crystal  space group  system  experiment  method  calculated energy gap [eV]
antifluorite Li2S  Fm-3m  -  -  GW (G₀W₀@PBE)  5.0
Nb5C2N3  C2/m  -  -  LAK  0.0
Zr11VO24  Pmm2  +3% biaxial strain in the (001) plane  -  PBE  0.2
trigonal RhTe₂  P3̄m1  same cell size and shape as CoTe₂  unstrained RhTe2 (Pa-3): band gap = 0 eV (a metal, no gap)  rev-vdW-DF2  0.0